Formula & Space group & System & Theory & Remark & Result & expt. \\
\hline
tetragonal CsAcRh4As4 & P4/mmm, No. 123 & (001) facet & r2SCAN+rVV10 & - & surface energy 0.48 J/m2 & - \\
orthorhombic KSi(CN2)N & Pca2_1, No. 29 & - & r2SCAN meta-GGA & - & net magnetic moment 0.00 μB/atom & - \\
CaTiF6 & R-3 & - & r2SCAN meta-GGA & - & volume 16.6 Å³/atom & CaTiF6 (R-3m): volume = 16.99 Å³/atom (diffraction) \\
monoclinic ZrTa4Si4 & P2_1, No. 4 & (100) facet & r2SCAN+rVV10 & - & surface energy 2.08 J/m2 & - \\
cubic LiPtAl2 & Fm-3m, No. 225 & - & r2SCAN+rVV10 & - & volume 13.7 Å³/atom & volume = 13.44 Å³/atom (diffraction) \\
orthorhombic DyRe2SiC & Cmcm, No. 63 & - & r2SCAN meta-GGA & 4f moments left out & net magnetic moment 0.00 μB/atom & - \\
anti-Ruddlesden-Popper Ba4Bi2O & - & - & r2SCAN+rVV10 & - & volume 36.9 Å³/atom & - \\
ZrIr4Pt2Al3 & P4/mmm & - & r2SCAN meta-GGA & - & calculated band gap 0.00 eV & - \\
trigonal ScZrS3 & P3m1, No. 156 & (0001) facet & r2SCAN meta-GGA & - & surface energy 0.04 J/m2 & - \\
Zn(OH)2 & P212121 & - & r2SCAN meta-GGA & - & volume 10.5 Å³/atom & volume = 10.65 Å³/atom (50 K, diffraction) \\
NV⁻ center in 3C-SiC with 2.4% ¹³C and 1.05% ²⁹Si under (+1, +1, 0)% strain & - & - & r2SCAN with broken-symmetry determinants & - & zero-spin state above the triplet 0.19 eV & - \\
orthorhombic NiPdF4 & Cmmm, No. 65 & - & r2SCAN, with faces that a learned potential relaxed and DFT didn't & - & formation energy of a 5 nm particle, from slabs that a learned potential relaxed and DFT didn't -1.742 eV per atom & - \\
tetragonal CeCo2Ge2 & I4/mmm, No. 139 & - & r2SCAN meta-GGA & - & volume 16.5 Å³/atom & - \\
Ca3Mg4Si4 & Immm & (100) surface & PET-MAD & - & transition-state energy for splitting H2 by a learned potential, which relaxed the structures 0.17 eV; energy of H2's fragments side by side by a learned potential, which relaxed the structures -0.42 eV & - \\
cubic La2AgAu & Fm-3m, No. 225 & (111) facet & DFT (PBE) & - & work function 2.82 eV & - \\
orthorhombic aluminum vanadate & Cmcm, No. 63 & - & NEVPT2 & - & energy of Cr³⁺'s ⁴T2 band 2.06 eV; energy of Cr³⁺'s ⁴T1(F) band 3.12 eV & - \\